DFT results

When cubic BaCl2 (uniaxial [001] strain of -0.75%) is calculated with PET-MAD-S 1.6 (machine-learned potential), the atomic volume is 33 A^3/atom. In the lab, unstrained BaCl2 (Fm-3m) shows a volume of 32.95 Å³/atom (diffraction).

When AgCuSn2 (space group P3m1) is calculated with MACE-MPA-0 (machine-learned potential), the atomic volume is 22 A^3/atom.